First-principles data

formula, symmetry, case, method, calculated Eg (direct) [eV], expt.
SnSb2Te4, No. 166, "two-dimensional structure, 2 layers thick", LDA, 0.335, -
CsI3, No. 62, "(001)-oriented surface, t_film = 5.2 Å", HSE06@PBE, 3.023, bulk CsI3 (Pnma): band gap 1.79 eV (single crystal)
Li4NH, No. 88, -, PBE0@PBE, 4.135, -
ordered GeS0.5Se0.5, No. 26, -, HSE06@PBE, 1.720, "GeS0.5Se0.5 (alloy, Pnma): smallest direct gap 1.38 eV (polarised absorption and photoreflectance)"